First-principles data

Within r²SCAN+U, Ca1 Mo2 O4 (Pmmn, No. 59) is found to have a hole mass along the a-axis of 2.2 m_e, a m_h* along c of 9.0 m_e and a m_h* along b of 16 m_e.
Al5 Ir1 Pt1 Sr1 (Imm2, No. 44) was studied in r²SCAN, where its optical dielectric constant (real part, 633 nm) equals -7.8 and its imaginary permittivity ε″ at 633 nm equals 13.
Ge4 Ta3 Ti3 (Amm2, No. 38) was studied in r²SCAN, where its average volume per atom equals 16.1 Å³ per atom.
Au5 Ca2 Si2 (P4/mmm, No. 123) was studied in r²SCAN, where its calculated E_gap with SO coupling equals 0.00 eV.
Ti2InC (R-3m) was studied in r²SCAN, where its 3d-projected local density of states at the Fermi level per eV per titanium atom equals 0.52, its 5s-projected local density of states at the Fermi level per eV per indium atom equals 0.026, its 5p-projected local density of states at the Fermi level per eV per indium atom equals 0.15 and its 2p-projected local density of states at the Fermi level per eV per carbon atom equals 0.031.
Within r²SCAN, Al4 Sr3 Zn1 (Pmmn, No. 59) is found to have a bare intraband plasma frequency ħω_p of 2.37 eV, a minimum unscreened ħω_p over polarizations of 1.28 eV, a lowest-energy plasmon of 11.10 eV, a solar absorptivity of the opaque material of 47 %, a visible transmittance T_vis at a film thickness of 10 nm of 22 % and a spectral width of the hyperbolic regime of 0.09 eV.
Within r²SCAN, In3 Mg3 Rh2 Zn1 (P-62m, No. 189) is found to have a reflectivity (450 nm) of 55 %, a reflectivity (550 nm) of 57 %, a reflectivity (633 nm) of 65 % and a reflectivity (650 nm) of 66 %.
Within r²SCAN, Fe4 Ge4 Sc2 Zr1 (Immm, No. 71) is found to have a logarithmic volume derivative of the magnetic moment of 0.93 and a bulk modulus of elasticity of 123 GPa.
Within r²SCAN+U, Ac1 Ca2 O6 U1 (R3, No. 146) is found to have an energy above hull (E_hull) of 43 meV per atom and a mass per unit volume of 6.66 g/cc.
Within r²SCAN, Ga2 La6 Ni1 (P-62m, No. 189) is found to have a calculated bandgap of 0.00 eV.
CuAl2-type Ta2Ni (I4/mcm) was studied in r²SCAN, where its ρλ along the worst axis equals 12.4 ×10⁻¹⁶ Ω m².
Within r²SCAN, Au4 Mn1 Ti1 (P4/mmm, No. 123) is found to have a ρλ along the worst axis of 20.7 ×10⁻¹⁶ Ω m² and a charge-current spin polarization P_j of 72 %.
Mn3 Pd5 Sn2 (R-3m, No. 166) was studied in r²SCAN, where its Fermi-level density of states equals 0.41 per eV per atom.
As1 Bi2 Mg6 N1 (Fm-3m, No. 225) was studied in r²SCAN, where its shear modulus of elasticity equals 37.2 GPa, its Young's modulus of elasticity equals 93.0 GPa, its Poisson ratio (ν) equals 0.25, its mass per unit volume equals 5.27 g/cc, its bulk modulus of elasticity equals 62.3 GPa and its A_U equals 0.19.
Within r²SCAN, La3 Pt4 Zn4 (Immm, No. 71) is found to have an interband contribution to ε_2 at 0.5 eV of 68, an interband contribution to ε_2 at 0.75 eV of 60, an interband contribution to ε_2 at 1 eV of 43, an interband contribution to ε_2 at 1.25 eV of 29, an interband contribution to ε_2 at 1.5 eV of 23 and an interband contribution to ε_2 at 2 eV of 17.
Ga2 Sc5 Te2 (Cmce, No. 64) was studied in r²SCAN, where its on-site magnetic moment m_Ga equals -0.04 Bohr magnetons.
Within r²SCAN, Cu1 F1 Ra1 S1 (P4/nmm, No. 129) is found to have an energy above hull (E_hull) of 17 meV per atom, an energy of cohesion of 4.49 eV atom⁻¹, a mass per unit volume of 6.99 g/cc and a heat of formation with spin-orbit effects included of -2.189 eV atom⁻¹.
Cd1 K4 Mg1 Sn2 (P-6m2, No. 187) was studied in r²SCAN, where its 4d-projected local density of states at the Fermi level per eV per cadmium atom equals 0.001, its 5s-projected local density of states at the Fermi level per eV per tin atom equals 0.00 and its 5p-projected local density of states at the Fermi level per eV per tin atom equals 0.042.
Ge9 Pd25 (P-3, No. 147) was studied in r²SCAN, where its ⟨V_Bader⟩(Pd) equals 15.7 Å3 and its ⟨V_Bader⟩(Ge) equals 12.7 Å3.
Ta2WRu5B2 (P4/mbm) was studied in r²SCAN, where its d_NN(Ru–B) equals 2.16 angstrom, its d_NN(W–Ru) equals 2.62 angstrom and its d_NN(Ta–B) equals 2.70 angstrom.
S4 Sr1 Tl1 V1 (P21/m, No. 11) was studied in r²SCAN+rVV10, where its zz component of the V electric-field-gradient tensor in its principal axis system equals -1.42 ×10²¹ V/m², its V-site field-gradient asymmetry parameter equals 0.61, its V quadrupolar coupling constant C_Q (absolute value) equals 1.79 MHz and its highest NQR transition frequency for V equals 0.368 MHz.
Within r²SCAN+rVV10, Cs3 Pu1 Sb2 Te6 (C2/m, No. 12) is found to have a mean energy of the filled antimony 5s states measured from the valence band edge of -8.30 eV, a Sb 5p orbital occupancy per atom of 2.6, a Te 5s orbital occupancy per atom of 1.8, a mean energy of the filled tellurium 5s states measured from the valence band edge of -10.37 eV, a Te 5p orbital occupancy per atom of 4.6 and a mean energy of the filled tellurium 5p states measured from the valence band edge of -1.75 eV.
Bi1 Hf1 Nb1 O6 (P42nm, No. 102) was studied in r²SCAN, where its hole effective mass in the ab plane equals 1.0 m_e and its m_h* along c equals 1.7 m_e.
O4 Pd3 Sr1 (Pm-3n, No. 223) was studied in HSE06 + SOC, where its electron band mass equals 0.48 m_e.
Within r²SCAN, Ca2 Sr1 (I4/mmm, No. 139) is found to have a ρλ along the worst axis of 16.8 ×10⁻¹⁶ Ω m² and a charge-current spin polarization P_j of -5 %.
Ba2 Ca1 Pd1 Sr1 (P4/mmm, No. 123) was studied in r²SCAN (remark: metallic, and in good metals electrons carry most of the heat), where its bulk modulus divided by modulus of rigidity equals 1.82, its longitudinal sound velocity equals 2.97 km/s, its transverse sound velocity equals 1.67 km/s, its average acoustic velocity equals 1.86 km/s, its T_Debye equals 153 K and its minimum lattice contribution to the thermal conductivity equals 0.27 W/(m·K).
Cd2 Ga1 K1 O4 (I-42m, No. 121) was studied in r²SCAN, where its energy separation ΔE to the next valence band equals 0.29 eV.
Within r²SCAN, Ca3 Fe2 Sn7 (Cmmm, No. 65) is found to have a magnetic moment of 0.00 μB/atom.
YSc6S8 (Fm-3m) was studied in r²SCAN, where its interband contribution to ε_2 at 3 eV equals 1.4 and its interband contribution to ε_2 at 5 eV equals 6.6.
Co1 La1 O4 Sr1 (Cmcm, No. 63) was studied in r²SCAN, where its E_g (r2SCAN, no SOC) equals 0.30 eV.
marsturite (NaCaMn3Si5O14(OH)) was studied in r²SCAN+U, where its heat of formation equals -2.78 eV atom⁻¹.
Within HSE06, zinc metavanadate (Amm2, No. 38) is found to have a calculated min. direct gap of 3.33 eV and a calculated E_gap with SO coupling of 3.30 eV. Measurements on ZnV2O6 (C2/m) find a smallest direct gap of 2.6 eV (powder, diffuse reflectance) and a band gap of 2.09 eV (powder, diffuse reflectance).